trigonal Mo₆O [No. 162]
functional: PBEsol
density of states within about 0.2 eV of the Fermi level: 0.881 states/eV per atom

cubic Al₄As₃N [No. 215], same cell size and shape as Ga₄As₃N
functional: PBEsol
mean distance to the nearest neighbour: 2.180 Å
mean distance from the Al site to its first shell of neighbours: 2.022 Å

hexagonal TaAlC₂ [No. 186]
functional: PET-OMat-S (machine-learned potential)
shear modulus (Hill average): 66.62 GPa
Young's modulus (Hill average): 175.7 GPa
elastic constant C11: 286.6 GPa
elastic constant C12: 141.3 GPa
elastic constant C13: 121.0 GPa
elastic constant C33: 173.1 GPa

rhombohedral lanthanum zinc titanate [No. 148]
functional: HSE03
calculated smallest direct gap: 4.474 eV
lab value: La2ZnTiO6 (P21/c): band gap = 3.9 eV (powder, diffuse reflectance)

hexagonal NbTaC₂ [No. 187], biaxial ε∥ = +2.4%, (11-20) plane
functional: PBEsol
density of states within about 0.2 eV of the Fermi level: 0.874 states/eV per atom
mean Fermi velocity: 3.249 10⁵ m/s

hexagonal TiGe [No. 194]
functional: PBEsol
density of states within about 0.2 eV of the Fermi level: 0.301 states/eV per atom

monoclinic MoTi₃Si₄ [No. 6]
functional: PET-OMat-S (machine-learned potential)
bulk modulus: 159 GPa

hexagonal CuAgLa [No. 187], [1-100], [11-20] shear strain component = +2.25%
functional: revPBE
density of states within about 0.2 eV of the Fermi level: 0.712 states/eV per atom
mean Fermi velocity: 4.748 10⁵ m/s

InGaN2 [P-4m2], +3.6% shear strain between [110] and [001]
functional: PBEsol
remark: without LO-TO splitting
highest zone-center phonon frequency: 612 cm-1

rhenium ditelluride, 2D sheet
functional: RPBE
work function: 3.82 eV

monoclinic CrW₇ [No. 12]
functional: PBE
mean distance from the Cr site to its 8 nearest neighbours: 2.721 Å

BaSnSe2Te [R3m]
functional: rVV10
density: 5.552 g/cm³
mean distance to the nearest neighbour: 3.169 Å
lattice constant a: 4.805 Å
lattice constant c: 24.30 Å
mean distance from the Ba site to its 3 nearest neighbours: 3.269 Å

tetragonal Ni₃Pd₃FeMn [No. 99], ε_biax = -1.5% in the (001) plane, all other strains zero
functional: LDA
net magnetic moment: 1.13 μB/atom

ZrSnS₄, 2D sheet
functional: PBE
formation energy: -0.91 eV/atom

monoclinic AlGaO₃, ε_biax = +3.6% in the (010) plane, all other strains zero
functional: PBE
calculated band gap: 2.54 eV
lab value: AlGaO3 (alloy, R-3c): band gap = 6.45 eV (film, XPS energy-loss onset)

cubic GaBePt₂ [No. 225]
functional: PBE
density of states within about 0.2 eV of the Fermi level: 0.459 states/eV per atom
mean Fermi velocity: 7.331 10⁵ m/s